| formula | space group | case | method | remark | result | experimental value |
|---|---|---|---|---|---|---|
| GaGe<sub>2</sub>SbS<sub>5</sub> | #156 | - | GGA-PBEsol | doubtful: it includes the strain energy of another functional's geometry | formation energy -0.3 eV atom⁻¹ | - |
| WMo<sub>5</sub> | #12 | (100) in-plane biaxial strain of +2% | EAM (force field) | - | volume per atom 16 Å³/atom | - |
| ZrGe<sub>2</sub>S<sub>2</sub>O<sub>4</sub> | #1 | - | SevenNet-l3i5 (machine-learned potential) | - | volume per atom 18 Å³/atom | - |
| wurtzite CdS | #186 | -2.4% uniaxial deformation along [0001] | PET-OMAD-S (machine-learned potential) | - | volume per atom 25 Å³/atom | unstrained CdS (P63mc): volume 25.12 Å³/atom (diffraction) |
| In<sub>3</sub>PAsSb | #8 | - | GGA-PBEsol | - | volume per atom 29 Å³/atom | - |
| Cr<sub>2</sub>MoO<sub>9</sub> | #65 | - | PBE+rVV10L | doubtful: it includes the strain energy of another functional's geometry | formation energy -1.5 eV atom⁻¹ | - |
| Ge<sub>2</sub>C | #139 | - | optB88-vdW | - | calculated E<sub>gap</sub> 0.0 eV | - |
| WMo<sub>2</sub>C<sub>3</sub> | #187 | - | GGA-PBEsol | - | DOS within ~0.2 eV of E<sub>F</sub> 0.196 states/eV per atom | - |
| hcp Fe | - | - | MEAM (force field) | - | elastic tensor component C<sub>44</sub> 44.19 GPa; Hill-averaged Poisson ratio 0.377; polycrystalline P-wave velocity 5.473 km/s; aggregate shear-wave velocity V<sub>S</sub> 2.436 km/s; Debye temperature derived from elastic moduli 359.8 K | Fe (Im-3m): transverse speed of sound 3.29 km/s (298 K, isotropic medium value); Fe (phase not stated): longitudinal speed of sound 5950 m/s (polycrystal, 293 K, isotropic, unbounded solid); Fe (α, Im-3m): Poisson's ratio 0.28 (293 K), Debye temperature 467 K (bulk) |
| ScRh<sub>6</sub>AsP<sub>3</sub> | #174 | - | MACE-MPA-0 (machine-learned potential) | - | elastic tensor component C<sub>44</sub> 19.86 GPa | - |
| SiTeO4 | Cmmm | at 10 GPa | GGA-PBE | - | volume per atom 11 Å³/atom | - |
| thortveitite (Sc<sub>2</sub>Si<sub>2</sub>O<sub>7</sub>) | - | (001) in-plane biaxial strain of -1% | PET-OMat-S+D3(BJ) (machine-learned potential) | - | volume per atom 12 Å³/atom | unstrained Sc2Si2O7 (C2/m): volume 11.47 Å³/atom (diffraction) |
| BaC<sub>2</sub> | #191 | - | GGA-PBEsol | doubtful | DOS within ~0.2 eV of E<sub>F</sub> 0.231 states/eV per atom | - |
| InAl<sub>2</sub>F<sub>9</sub> | #123 | P = 3 GPa | HSE06 | - | calculated E<sub>g</sub> (direct) 7.965 eV | - |
| SnPbCd<sub>2</sub>Zn<sub>4</sub>Te<sub>8</sub> | #6 | (010) in-plane biaxial strain of +2.4% | GGA-PBE | - | calculated E<sub>gap</sub> 0.9 eV | - |
| Ba<sub>2</sub>YInSe<sub>5</sub> | #36 | - | r²SCAN | - | electron effective mass m* 0.25 m0 | - |
| CuVSe<sub>2</sub> | #166 | using the NaVSe<sub>2</sub> cell parameters | GGA-PBEsol | - | mean nearest-neighbor separation 2.697 angstrom; ⟨d<sub>NN</sub>⟩ (Cu site, 6-fold coordination) 2.814 angstrom | - |
| GaAlB2N4 | Cm | +3% uniaxial strain along [001] | GW (G0W0@PBEsol) | - | calculated E<sub>g</sub> (direct) 5.195 eV | - |
| MgCd<sub>3</sub>Se<sub>4</sub> | #38 | +3% uniaxial deformation along [100] | revPBE | - | hole effective mass (harmonic mean over directions) 0.272 m0; elastic strain energy 3.393 meV/atom; tension-positive uniaxial stress 1.227 GPa | - |
| alpha-Zr | #194 | - | GGA-PBE | - | DOS within ~0.2 eV of E<sub>F</sub> 1.015 states/eV per atom | - |
| WSi | #187 | - | GGA-PBEsol | - | elastic tensor component C<sub>13</sub> 206.9 GPa; elastic tensor component C<sub>33</sub> 425.4 GPa; elastic tensor component C<sub>44</sub> 210.5 GPa; Hill-averaged Poisson ratio 0.283; polycrystalline P-wave velocity 5.701 km/s; aggregate shear-wave velocity V<sub>S</sub> 3.136 km/s | - |
| Zn<sub>2</sub>SO<sub>4</sub> | #13 | (001) in-plane biaxial strain of -0.75% | MACE-MPA-0+D3(BJ) (machine-learned potential) | - | elastic strain energy 0.185 meV/atom; average in-plane stress (tensile positive) -0.272 GPa | - |
| CoNi<sub>2</sub>Fe<sub>2</sub> | #160 | - | EAM (force field) | - | incompressibility 152 GPa | - |
| Pb2ZrTiO6 | Amm2 | +1.5% biaxial strain in the (001) plane | GGA-PBE | doubtful | electron effective mass m* 0.30 m0 | - |